PET-MAD-S 1.6 (machine-learned potential) gives monoclinic ScVMo2 (P2/m) ((010) in-plane biaxial strain of -1.5%) a cell volume per atom of 16.0 Å3/atom.

Measurements on PrOCl (P4/nmm) find a = 4.051, c = 6.81 Å (PbFCl type). DFT-PBEsol predicts that tetragonal praseodymium oxychloride (P4/nmm) has a unit cell dimension a of 3.986 Å, a unit-cell edge length c of 6.717 Å, a theoretical density of 5.987 g/cm³ and an average nearest-neighbor distance of 2.563 Å.

DFT-r2SCAN gives rhombohedral Ga5As4Sb (R3m) ((10-10) in-plane biaxial strain of -3%) a calculated energy gap of 0.00 eV.

DFT-PBEsol predicts that rhombohedral TiMo (R-3m) (at 1.5 GPa) has a density of states N(E) averaged over approximately EF ± 0.2 eV of 1.259 states/eV per atom and an average Fermi velocity of 4.264 10⁵ m/s.

DFT (LDA) predicts that monoclinic SnPbSeTe (P21/m) (+2.4% (100) biaxial strain, out-of-plane dimension fixed) (remark: doubtful) has an energy relative to the unstrained structure of 11.12 meV per atom.

DFT-PBE gives cubic CaFeH3 (Pm-3m) (remark: without LO-TO splitting) a highest optical phonon frequency at Γ of 1349 cm-1.

Measurements on Fe (Im-3m) find an ordered moment of 2.2 μB (for Fe, neutron scattering). DFT-r2SCAN predicts that cubic iron (Im-3m) (starting from orthorhombic Fmmm) has a density of states N(E) averaged over approximately EF ± 0.2 eV of 0.590 states/eV per atom, an average Fermi velocity of 5.101 10⁵ m/s, a spin polarization P close to the Fermi level of -64.82 % and a maximum spin magnetic moment on a single atom of 2.758 μ_B.

rigid-ion Morse (force field) predicts that orthorhombic SnGeO4 (Cmmm) ((001) in-plane biaxial strain of +1%) has an energy relative to the unstrained structure of 3.081 meV per atom and a mean in-plane stress (negative in compression) of 4.565 GPa.

DFT-PBE predicts that monoclinic indium disilicate (C2/m) ((001) in-plane biaxial strain of -1%) has a calculated energy gap of 3.04 eV.

Measurements on Cu (Fm-3m) find a volume of 11.83 Å³/atom (diffraction). revPBE predicts that fcc copper has a cell volume per atom of 12.4 Å3/atom.

In the lab, Li3As (P63/mmc) shows a volume of 16.27 Å³/atom (diffraction). DFT-PBE gives Li3As (P6/mmm) a cell volume per atom of 21.7 Å3/atom.

r2SCAN+rVV10 predicts that trigonal HfSeS (P-3m1) (remark: without LO-TO splitting) has a highest optical phonon frequency at Γ of 324 cm-1.